[hybrid DFT (HSE06)] tetragonal Hf2CoIn (P4/mmm), opposite spins on successive (110) layers (remark: doubtful: it includes the strain energy of another functional's geometry): relative energy (reference: run with ferromagnetic initial moments) = 115.6 meV per Co atom
[PET-MAD-S 1.6 (machine-learned potential)] galena (PbS) (Fm-3m), +1% biaxial (110) strain at constant perpendicular cell length (remark: without LO-TO splitting): highest Γ-point phonon frequency = 65 cm-1; vs expt.: unstrained PbS (Fm-3m): highest zone-centre phonon = 65.04 cm⁻¹ (300 K, zone-centre TO phonon)
[DFT (PBEsol)] tetragonal Nb3ZnIn2 (P4/mmm), same cell size and shape as Zr3ZnIn2 (remark: doubtful): mean density of states in a window of roughly ±0.2 eV centred on E_F = 0.489 states/eV per atom
[optB86b-vdW+U] seifertite (SiO2): mean atomic volume = 7.8 Å3/atom; vs expt.: SiO2 (P3121): volume = 12.58 Å³/atom (diffraction)
[SevenNet-l3i5 (machine-learned potential)] tetragonal V4MoSi3 (I4/mcm): minimum optical phonon frequency ω_min at the Γ point (imaginary modes negative) = 61.94 cm-1
[DFT (PBEsol)] Cr4CoNiB4 (Pmmm), -2% biaxial strain in the (100) plane: mean atomic volume = 8.4 Å3/atom
[MACE-MPA-0 (machine-learned potential)] trigonal CuZn5O6 (P3m1): formation energy per atom = -1.39 eV atom⁻¹
[DFT (r2SCAN)] triclinic Y3CuSe6 (P-1), +1% [001] uniaxial strain: largest Y–ligand distance in the first coordination shell = 3.032 angstrom, mean strain normal to the load axis = -0.318 %
[r²SCAN+D3(BJ)] monoclinic C14H8S6 (P21/c), under 1 GPa: largest C–ligand distance in the first coordination shell = 1.436 angstrom, dilatation ΔV/V = -6.215 %
[DFT (r2SCAN)] tetragonal Gd2Ag2In (P4/mbm): minimum optical phonon frequency ω_min at the Γ point (imaginary modes negative) = 51.78 cm-1
[TASK] cubic MnBiO3 (Pm-3m): net magnetic moment μ = 0.80 μ_B/atom; vs expt.: MnBiO3 (phase not stated): saturation moment per atom = 0.72 μB (bulk, low temperature, per perovskite unit cell)
[rMS-RPBEl] tetragonal RbNa2MnO4 (I-4): largest single-site spin moment (m_max) = 1.594 μB
[DFT (PBEsol)] tetragonal CuAlSiO4 (I-4) (remark: doubtful): static dielectric constant = 7.3
[vdW-DF2] rhombohedral CaSiF6 (R-3), +1% [0001] uniaxial strain: calculated band gap = 7.21 eV
[MACE-MPA-0 (machine-learned potential)] monoclinic GaAl4AsSb4 (Cm): formation energy per atom = -0.21 eV atom⁻¹
[B3PW91] Cd2SnSe3S (Cm), +3.6% uniaxial strain along [001]: calculated band gap = 2.39 eV
[DFT (PBEsol)] orthorhombic Ti3Ni2Cu2Al (Pmm2): mean atomic volume = 13.3 Å3/atom
[SevenNet-l3i5+D3(BJ) (machine-learned potential)] rhombohedral Zn2Sc3AlO8 (R-3m) (remark: without LO-TO splitting): highest Γ-point phonon frequency = 633 cm-1
[DFT (r2SCAN)] orthorhombic BiMoN3 (Ama2), -2% [100] uniaxial strain: hole effective mass m_h* harmonically averaged over directions = 0.444 m₀, strain energy E_s = 4.040 meV/atom, σ_uniaxial (tensile > 0) = -4.089 GPa
[hybrid DFT (HSE06)] hexagonal BaZrAs2 (P63/mmc), -0.5% biaxial strain parallel to (10-10): mean density of states in a window of roughly ±0.2 eV centred on E_F = 0.099 states/eV per atom
[DFT (r2SCAN)] monoclinic CdZnSiO4 (P2/m): energy at which optical absorption first reaches 10 per micrometre = 3.901 eV, reflectivity at 589 nm = 12.09 %, refractive index at 589 nm = 2.066, k (589 nm) = 0.001, refractive index at 193 nm = 2.134, k (193 nm) = 0.502
[DFT (LDA)] TiMnAs (P-62m), spins up-up-down: mean atomic volume = 13.2 Å3/atom
[DFT (PBEsol)] KAlSe2 (I4/mcm): minimum optical phonon frequency ω_min at the Γ point (imaginary modes negative) = 79.46 cm-1
[PET-OMat-S (machine-learned potential)] tetragonal Ca2Rh (I4/mcm): mean atomic volume = 26.1 Å3/atom